Computed values

Within HSE, Na4Ta3NbO12 [Im-3m] is found to have a density of 6.250 g/cm3, an average distance from each atom to its closest neighbor of 2.131 Å, a length of lattice vector a of 7.877 Å and an average nearest-neighbor distance at the 12-coordinate Na site of 2.785 Å.
Within TPSSh, alpha-AgGaO2 [R-3m] (+0.75% biaxial strain in the (0001) plane) is found to have a calculated direct band gap of 2.781 eV, a ΔE vs. the undeformed cell of 1.041 meV per atom and a mean biaxial stress (tension positive) of 2.239 GPa. Measurements on unstrained AgGaO2 (Pna21) find a band gap of 2.2 eV (powder).